Calculated properties

Calculations on monoclinic InB$_{5}$As$_{6}$ in Cm with GGA-PBEsol yield an E$_{form}$ of 0.13 eV atom⁻¹.

Calculations on monoclinic HfW$_{2}$NbO$_{8}$ in P2/m with AM05 yield an E$_{form}$ of -2.39 eV atom⁻¹.

Calculations on GaAl2N3 in P-3m1 (-1.2% biaxial strain in the (0001) plane) with GGA-PBE yield a volume per atom of 8.7 Å3/atom.

With MACE-MPA-0 (machine-learned potential), we obtain for orthorhombic Zr$_{2}$TiNbN$_{4}$ in Pmmm a bulk elastic modulus of 270 GPa.

Calculations on tetragonal GeSiO$_{4}$ in I4$_{1}$md (+2.25% uniaxial strain parallel to [001]) with GGA-PBEsol yield a harmonic average of the effective mass of holes over crystal directions of 1.214 m0, a ΔE vs. the undeformed cell of 6.376 meV atom⁻¹ and an applied uniaxial stress (σ > 0 for tension) of 10.60 GPa.

Calculations on MgZnO2 in P3m1 with r²SCAN yield a volume per atom of 11.8 Å3/atom.

With GGA-PBE, we obtain for trigonal Cu$_{2}$SbBr in P3m1 a volume per atom of 23.6 Å3/atom.

Calculations on rhombohedral MgHgZn$_{4}$S$_{6}$ in R3m with GGA-PBEsol yield a harmonic average of the effective mass of holes over crystal directions of 0.503 m0.

With GGA-PBE, we obtain for fluorite-type PtGa2 in Fm-3m a density of states N(E) averaged over approximately E$_{F}$ ± 0.2 eV of 0.419 states/eV per atom, a mean carrier speed at the Fermi energy of 9.734 10⁵ m/s, an orientationally averaged unscreened plasma frequency of 7.928 eV and a directionally averaged resistivity–mean free path product of 8.300 10⁻¹⁶ Ω m².

Calculations on CdGeFe2O5 in P21/m with PBE+U yield an a-axis length of 4.943 Å, a unit-cell parameter b of 6.772 Å, a c-axis lattice parameter of 6.862 Å and an angle between the a and c axes of the conventional cell of 90.00 deg.

With MACE-MPA-0+D3(BJ) (machine-learned potential), we obtain for monoclinic CuGaBr$_{4}$ in C2/m a wavenumber of the lowest-lying optical phonon at the Brillouin zone centre (negative if imaginary) of 40.56 cm⁻¹.

With GGA-PBEsol, we obtain for Zn2SiGeSb4 in Pc a volume per atom of 27.6 Å3/atom.

Calculations on Co9S8 in Fm-3m (-1.5% biaxial strain in the (110) plane) with MACE-MPA-0 (machine-learned potential) yield a ΔE vs. the undeformed cell of 4.637 meV atom⁻¹ and an average in-plane stress (tensile positive) of -3.603 GPa.

Calculations on CdZnSe2 in R3m (+3% biaxial strain in the (0001) plane, other dimensions held) with RPBE yield a ΔE vs. the undeformed cell of 14.29 meV atom⁻¹ and an average in-plane stress (tensile positive) of 2.591 GPa.

With GGA-PBEsol, we obtain for cubic potassium metatantalate in Pm$\bar{3}$m a volume per atom of 12.7 Å3/atom. As measured, it has a volume of 12.69 Å³/atom (298 K, diffraction).

Calculations on BaCdBiF in P4/nmm with r²SCAN yield a volume per atom of 27.0 Å3/atom.

With r²SCAN, we obtain for tetragonal lead zirconate titanate 50/50 in P4/mmm an a-axis length of 4.069 Å, a c-axis lattice parameter of 8.056 Å, a density of 8.084 g/cm^3 and an average nearest-neighbor distance ⟨d$_{NN}$⟩ of 2.146 Å.

With GFN1-xTB (tight binding), we obtain for trigonal Co$_{2}$NiSi$_{6}$ in P$\bar{3}$m1 (+5.4% shear deformation between [1$\bar{1}$00] and [11$\bar{2}$0]) a ΔE vs. the undeformed cell of 5.414 meV atom⁻¹ and a tangential stress of 2.258 GPa.

Calculations on tungstenite (tungsten(IV) sulfide) in P6$_{3}$/mmc with SevenNet-l3i5+D3(BJ) (machine-learned potential) (remark: without LO-TO splitting) yield a top zone-centre optical mode of 439 cm⁻¹. As measured, it has a highest zone-centre phonon of 438 cm⁻¹ (at 300 K, by infrared reflectance, on a pressed pellet).

With WC, we obtain for hexagonal Fe$_{7}$Sn$_{4}$ in P$\bar{6}$m2 a density of states N(E) averaged over approximately E$_{F}$ ± 0.4 eV of 0.914 states/eV per atom, a spin polarisation in the vicinity of the Fermi level of -48.18 % and a highest spin magnetic moment among all atomic sites of 2.466 μ_B.

With PET-OMAD-S (machine-learned potential), we obtain for tetragonal IrRh in P4/mmm (-2.25% equibiaxial strain in (001), other strain components zero) a wavenumber of the lowest-lying optical phonon at the Brillouin zone centre (negative if imaginary) of 196.7 cm⁻¹.

With DFT-LDA, we obtain for trigonal yttrium(III) fluoride in P$\bar{3}$m1 (external pressure of 12 GPa) a wavenumber of the lowest-lying optical phonon at the Brillouin zone centre (negative if imaginary) of 135.6 cm⁻¹.

Calculations on trigonal HfMoN$_{2}$ in P$\bar{3}$m1 with MACE-MPA-0 (machine-learned potential) yield a bulk elastic modulus of 260 GPa.

Calculations on orthorhombic In$_{3}$Al$_{2}$As$_{2}$Sb$_{3}$ in Imm2 (+1.5% shear deformation between [010] and [100]) with CHGNet 0.3.0 (machine-learned potential) yield a ΔE vs. the undeformed cell of 0.062 meV atom⁻¹ and a tangential stress of 0.033 GPa.

Calculations on Co4Hf4Ge7 in I4/mmm (+1% biaxial strain in the (001) plane) with r²SCAN (remark: doubtful: the average over energy may be far from the value at the Fermi level itself, and can even change the other way) yield a density of states N(E) averaged over approximately E$_{F}$ ± 0.4 eV of 0.518 states/eV per atom.

Calculations on orthorhombic Sr$_{2}$BiTaO$_{6}$ in Pmm2 with DFT-LDA (remark: doubtful: it includes the strain energy of another functional's geometry) yield an E$_{form}$ of -2.71 eV atom⁻¹.

With GGA-PBEsol, we obtain for Co4NiAl5 in P4/m (-2.4% biaxial strain in the (001) plane) a density of states N(E) averaged over approximately E$_{F}$ ± 0.2 eV of 0.570 states/eV per atom, a spin polarisation in the vicinity of the Fermi level of 8.37 %, a highest spin magnetic moment among all atomic sites of 0.127 μ_B, a ΔE vs. the undeformed cell of 8.034 meV atom⁻¹ and an average in-plane stress (tensile positive) of -4.067 GPa.

With GGA-PBE, we obtain for trigonal Ag$_{5}$Pb$_{2}$O$_{6}$ in P$\bar{3}$1m (-2.4% uniaxial strain parallel to [0001]) an a-axis length of 6.115 Å, a c-axis lattice parameter of 6.346 Å, a density of 8.481 g/cm^3, an average nearest-neighbor distance ⟨d$_{NN}$⟩ of 2.167 Å, a minimum distance from Ag to its nearest neighbors of 2.108 Å and a distance from silver to the furthest atom in its first coordination sphere of 2.320 Å. In experiments on unstrained Ag5Pb2O6 (hexagonal layered, Kagome silver layers, P-31m), a = 5.932, c = 6.41 Å (powder, diffraction).

Calculations on monoclinic CoNiGeSi in P2$_{1}$ (under uniaxial strain of +3% in the [010] direction, other dimensions fixed) with GGA-PBEsol yield a density of states N(E) averaged over approximately E$_{F}$ ± 0.2 eV of 0.479 states/eV per atom, a ΔE vs. the undeformed cell of 8.709 meV atom⁻¹ and an applied uniaxial stress (σ > 0 for tension) of 7.499 GPa.

With PET-MAD-S 1.6 (machine-learned potential), we obtain for a 2D slab of TaNbS$_{2}$Se$_{2}$ (isotropic in-plane strain of +0.8%) a ΔE vs. the undeformed cell of 0.998 meV atom⁻¹ and an average in-plane stress (tensile positive) of 0.585 N/m.

With DFT-LDA, we obtain for monoclinic Ge$_{3}$SO$_{6}$ in P2$_{1}$/m a volume per atom of 12.5 Å3/atom.

Calculations on a 2D slab of NbSnSe$_{2}$Te$_{2}$ with DFT-LDA (remark: doubtful) yield an electron work function of 5.24 eV.